DFT results

formula & symmetry & system & method & result & experiment \\
\hline
TaNb5Cd3Ag & Amm2, #38 & - & r2SCAN & E_f 0.1 eV per atom & - \\
SnSi3Ge4 & Pm, #6 & - & PBEsol & highest zone-center phonon frequency of the computed cell 452.7 cm⁻¹; alloy formation enthalpy from the Pmna parent compounds SnGe and SiGe 30.57 meV atom⁻¹ & - \\
A15 Fe & - & - & HSE06 & calculated VBM–CBM gap 0.0 eV & Fe (phase not stated): band gap = 0 eV (a metal, no gap) \\
Hf4CO3 & Pm-3m & - & PBEsol & E_f -1.9 eV per atom & - \\
Cd6SeSTe4 & C2, #5 & - & r2SCAN & calculated VBM–CBM gap 0.4 eV & - \\
Ir5Pt3 & P4/mmm & at 7.5 GPa & HSE06 & density of states within about 0.2 eV of the Fermi energy 0.940 states/eV per atom & - \\
Cd2Zn3Te5 & I-4m2, #119 & +1.2% [100]/[001] shear strain & bond-order (force field) & strain energy 0.379 meV atom⁻¹; shearing stress (τ) 0.340 GPa & - \\
Cr3Si & Fm-3m, #225 & - & PBEsol & volume 11 Å³/atom & Cr3Si (Pm-3n): volume = 11.81 Å³/atom (diffraction) \\